{"compound": "cubic Br6IrK2", "method": "PET-OMat-S (machine-learned potential)", "cell volume per atom [Å³ per atom]": 32}
{"compound": "AgCd2AlSe4", "space_group": "I-42m", "method": "MS2", "remark": "doubtful", "hole effective mass mh* harmonically averaged over directions [mₑ]": 0.452}
{"compound": "CH4N2Se", "space_group": "P21212", "system": "P = 2 GPa", "method": "r2SCAN+D3(BJ)", "hole effective mass mh* harmonically averaged over directions [mₑ]": 0.983}
{"compound": "Cu5In2", "space_group": "Cccm", "method": "r2SCAN-L", "remark": "doubtful: it includes the strain energy of another functional's geometry", "formation energy from the elements [eV/atom]": 0.0}
{"compound": "Pd3Ag2Sb", "space_group": "Cmmm", "method": "HSE06 hybrid DFT", "average DOS within approximately ±0.2 eV of the Fermi level [states/eV per atom]": 0.361}
{"compound": "MgPb2S6Sn3", "space_group": "C2/m", "method": "DFT (PBEsol)", "mean Mg-site bond distance (CN = 6) [Å]": 2.696}
{"compound": "AuGe2Pd8", "space_group": "C2/m", "system": "+1.5% equibiaxial strain in (001)", "method": "r2SCAN meta-GGA", "average DOS within approximately ±0.4 eV of the Fermi level [states/eV per atom]": 0.438, "strain energy [meV per atom]": 3.756, "average of the two in-plane principal stresses (tension taken as positive) [GPa]": 2.511}
{"compound": "As3BiCa3Mg6Sb2", "space_group": "P31m", "method": "DFT (PBEsol)", "cell volume per atom [Å³ per atom]": 26}
{"compound": "BiCa2O6Os", "space_group": "R-3", "system": "-3% equibiaxial strain in (0001)", "method": "HSE06 hybrid DFT", "remark": "doubtful: two programs disagree under PBEsol", "cell volume per atom [Å³ per atom]": 13}
{"compound": "CuAu-I-type MnPt", "system": "+2% equibiaxial strain in (100)", "method": "HSE06 hybrid DFT", "remark": "doubtful: the run may have ended in a false, metastable or unconverged electronic or spin state", "average DOS within approximately ±0.4 eV of the Fermi level [states/eV per atom]": 0.277}
{"compound": "Sr3SiO", "space_group": "Imma", "method": "PET-OMat-S+D3(BJ) (machine-learned potential)", "cell volume per atom [Å³ per atom]": 25, "measured": "Sr3SiO (Pnma): volume = 25.54 Å³/atom (diffraction)"}
{"compound": "ordered AgSnSi0.5Ge0.5Se4", "space_group": "C2", "system": "-1% equibiaxial strain in (010)", "method": "CHGNet 0.3.0 (machine-learned potential)", "remark": "doubtful: it relaxed to a cell whose proportions differ from the given one's by over 8%", "cell volume per atom [Å³ per atom]": 28}
{"compound": "HfTi5C4", "space_group": "P3m1", "system": "at 8 GPa", "method": "rev-vdW-DF2", "average DOS within approximately ±0.2 eV of the Fermi level [states/eV per atom]": 0.337}
{"compound": "Lu3Sb4Sc", "space_group": "Pm-3m", "method": "r2SCAN+rVV10", "reflectivity at 589 nm [%]": 40.98, "589 nm refractive index": 3.673, "193 nm refractive index": 1.512, "absorption index k at 193 nm": 2.050}
{"compound": "Li2SiO3", "space_group": "Cmc21", "method": "PET-MAD-S 1.6+D3(BJ) (machine-learned potential)", "cell volume per atom [Å³ per atom]": 10, "measured": "volume = 9.84 Å³/atom (diffraction)"}
{"compound": "Hg2ZnSb2", "space_group": "P3m1", "system": "-1% biaxial strain in the (0001) plane", "method": "PBEsol+D3(BJ)", "average DOS within approximately ±0.2 eV of the Fermi level [states/eV per atom]": 0.433}
{"compound": "O4SiTi", "space_group": "Pmmm", "method": "DFT (PBEsol)", "hole effective mass mh* harmonically averaged over directions [mₑ]": 1.974, "GH [GPa]": 138.6, "aggregate Young's modulus Y (VRH) [GPa]": 350.5, "Poisson's ratio (Voigt–Reuss–Hill average)": 0.265, "isotropic aggregate VP [km s⁻¹]": 10.13}
{"compound": "RhSn2", "space_group": "Fm-3m", "method": "HSE06 hybrid DFT", "remark": "without LO-TO splitting", "maximum zone-center phonon frequency (no LO-TO splitting) [cm⁻¹]": 165}
{"compound": "Bi4SiTe7", "space_group": "P-3m1", "method": "HSE06 hybrid DFT", "calculated direct gap Eg,dir [eV]": 0.920}
{"compound": "ordered TiTa0.5Nb0.5NiSi5", "space_group": "I4/mmm", "method": "DFT (PBEsol)", "average DOS within approximately ±0.4 eV of the Fermi level [states/eV per atom]": 0.416, "GH [GPa]": 43.60, "aggregate Young's modulus Y (VRH) [GPa]": 118.8, "C11 [GPa]": 285.4, "C12 [GPa]": 81.17, "C13 [GPa]": 76.65}
{"compound": "NiV2S4", "space_group": "C2/m", "system": "on the lattice of NiAl2S4", "method": "MGGAC", "largest local spin magnetic moment μ_spin [μ_B]": 1.911}
{"compound": "SnGe5N8", "space_group": "F-43m", "method": "r2SCAN meta-GGA", "electron band mass [mₑ]": 0.18}
{"compound": "AuGa", "space_group": "Pnma", "method": "DFT (PBEsol)", "formation energy from the elements [eV/atom]": -0.3}
{"compound": "GdCdAsO", "space_group": "P4/nmm", "system": "-0.8% biaxial strain in the (001) plane", "method": "r2SCANh", "largest local spin magnetic moment μ_spin [μ_B]": 6.783}